Simulation summary

PBE gives a sheet of ordered W0.5Mo0.5O3 (space group No. 26) (N = 2 layers) a calculated band gap of 0.58 eV.
PET-OMat-S (machine-learned potential) gives a neutral silicon vacancy (site 2 of 2) in NbTi3Si4 (space group No. 47) ((001) biaxial strain ε = -1.2% (indexed on the ordered crystal's axes), 32 atoms per cell, elemental reference states) a defect formation energy of 1.80 eV.
r2SCAN gives a sheet of orthorhombic GeS (1L) an electron affinity of 3.27 eV. In experiments on GeS (Pnma), the electron affinity is 4.11 eV (photoemission ionisation energy minus band gap).
PBEsol gives BaCa2NBi (space group No. 123) (remark: doubtful) a shear modulus (Hill average) of 36.13 GPa, a Young's modulus (Hill average) of 87.11 GPa, a Poisson's ratio (Hill average) of 0.206, a longitudinal speed of sound in a polycrystal of 4.226 km/s, a transverse speed of sound in a polycrystal of 2.573 km/s and an elastic Debye temperature of 282.7 K.
r2SCAN predicts that the (100) surface of Bi2O2Se (space group I4/mmm) (3.9 Å film) has an ionization energy of 5.13 eV. Experiment gives Bi2O2Se (I4/mmm) an ionisation energy of 5.1 eV (n-type, valence band level).
RPBE gives SrNi2As2(101) surface (space group No. 139) (thickness t = 3.8 Å) an ionization energy of 4.41 eV.
LDA predicts that Ga6BiPO14 (space group R3m) (remark: doubtful: it includes the strain energy of another functional's geometry) has an energy of formation of -1.85 eV/atom.
PBE gives ordered Cs0.5Na0.5Au (space group No. 123) a calculated band gap of 0.00 eV.
r2SCAN+D3(BJ) predicts that ordered WS0.5Se1.5 (space group No. 12) has a hole mass (harmonic mean over directions) of 0.793 m_e.
PBEsol predicts that LaIn2Ga4 (space group No. 35) (remark: doubtful: the cell and its end members may not have kept one structure) has an energy of mixing from LaIn6 and LaGa6 in the P4/nbm structure of 35.76 meV/atom.
LDA gives a sheet of In5GaSe6 (space group No. 8) (N = 2 layers) a calculated band gap of 0.93 eV.
HSE06 gives Al2NP(11-20) surface (space group No. 156) (thickness t = 3.4 Å) an ionization energy of 6.40 eV.